DFT results

## Sn$_2$TaMoO$_6$ (Fm$\bar{3}$m)
r²SCAN+U results
density: 7.60 g/cm^3
E$_{hull}$ (compound itself excluded from the hull): 246 meV per atom

## SmNiGe3 (Cmmm)
DFT (r2SCAN) results
remark: 4f moments left out
magnetic moment: 0.00 μB per atom

## ScTa$_3$S$_6$ (P6$_3$22)
hybrid DFT (HSE06) results
average volume per atom: 18.6 Å³/atom

## SnTe (P6$_3$mc), temperature: 300
DFT (r2SCAN) results
r2SCAN Boltzmann-transport lattice thermal conductivity κ$_l$ along the best-conducting direction at 300 K: 1.14 W/(m·K)
isotopically pure average lattice thermal conductivity at 300 K (r2SCAN, BTE): 1.00 W/(m·K)
four-phonon scattering fraction for heat-carrying modes at 300 K from the Boltzmann transport equation with r2SCAN: 15.5 %
Λ$_{50}$ at 300 K (phonon BTE, r2SCAN): 7.5 nm

## Ca$_3$PbSe$_4$ (I4/mmm)
r²SCAN+rVV10 results
bulk modulus K: 54 GPa

## ScTi$_3$B$_6$C (R3m)
DFT (r2SCAN) results
shear modulus G: 239 GPa
tensile modulus: 538 GPa

## YBeC$_5$ (Amm2)
DFT (r2SCAN) results
density: 3.67 g/cm^3
E$_{hull}$ (compound itself excluded from the hull): 259 meV per atom
cohesive energy per atom: 6.55 eV per atom
N(E$_F$): 0.16 per eV per atom

## Li$_3$MgPd$_2$H$_{12}$ (P$\bar{4}$m2)
DFT (r2SCAN) results
magnetic moment: 0.00 μB per atom

## Au$_4$Sb$_3$ (R$\bar{3}$m)
rev-vdW-DF2 results
density: 11.98 g/cm^3
E$_{hull}$ (compound itself excluded from the hull): 20 meV per atom
N(E$_F$): 0.47 per eV per atom

## ordered Ta$_{0.5}$Nb$_{0.5}$Po$_2$Te (Amm2)
r²SCAN+rVV10 results
bulk modulus K: 41 GPa

## ordered Hg$_{0.5}$Zn$_{0.5}$SiAs$_{1.5}$P$_{0.5}$ (P1)
r²SCANh results
enthalpy of formation: -0.20 eV per atom

## Gd2WO6 (P212121)
r²SCAN, for one domain at 0 K results
magnitude of the longitudinal piezoelectric coefficient d$_{33}$ along c: 0.0 pC/N

## ordered Mg$_3$As$_{1.5}$P$_{0.5}$ (Ia$\bar{3}$)
strained cells' stresses (r²SCAN+rVV10) results
longitudinal elastic constant c$_l$ (input to AMSET): 99 GPa

## LiCu$_3$HfTiO$_6$ (C2)
r²SCAN+U results
density: 6.01 g/cm^3
E$_{hull}$ (compound itself excluded from the hull): 37 meV per atom

## Cu$_3$In$_7$(211) (Im$\bar{3}$m)
DFT (r2SCAN) results
vacuum work function: 4.11 eV

## Ba$_3$Pt$_4$Al$_2$ (P$\bar{6}$2m)
vdW-DF3-opt2 results
density: 8.84 g/cm^3
E$_{hull}$ (compound itself excluded from the hull): 98 meV per atom
N(E$_F$): 0.41 per eV per atom

## Be$_2$SiO$_4$ (Pc)
hybrid DFT (HSE06) results
theoretical direct band gap: 7.98 eV
experimental value: Be2SiO4 (R-3): band gap 8.5 eV (single crystal, 300 K, estimate from VUV reflection and luminescence excitation spectra)

## Pt$_2$AgCd(213) (I4/mmm)
DFT (r2SCAN) results
surface energy γ: 1.38 J/m2

## Ga$_4$Ge$_3$O$_{12}$ (C2/m)
hybrid DFT (HSE06) results
enthalpy of formation: -1.82 eV per atom

## NbN(01$\bar{1}$5) (R$\bar{3}$m)
DFT-PBEsol results
vacuum work function: 3.65 eV
experimental value: NbN (phase not stated): work function 3.92 eV

## hexagonal Co₃DyB₂ (P6/mmm)
DFT (r2SCAN) results
bulk modulus K: 214 GPa

## LiY2Mg2AlB12 (Pmc21), (100) surface
DFT (r2SCAN) results
surface energy γ: 2.30 J/m2

## Ag2HgGeTeSe3 (Cm)
r²SCAN+rVV10 results
light transmittance τ$_v$ of a layer of thickness 10 nm under daylight illumination: 49 %
−Re(ε)/Im(ε) at a wavelength of 633 nm: 0.00
reflectance at 633 nm: 32 %
polarization contrast in reflectance at 633 nm: 5 points
redness minus yellowness (a* − b*): -3.0

## ordered Zr$_{0.75}$Ti$_{0.25}$Ta$_4$N$_6$ (C2/m)
DFT (r2SCAN) results
enthalpy of formation: -1.36 eV per atom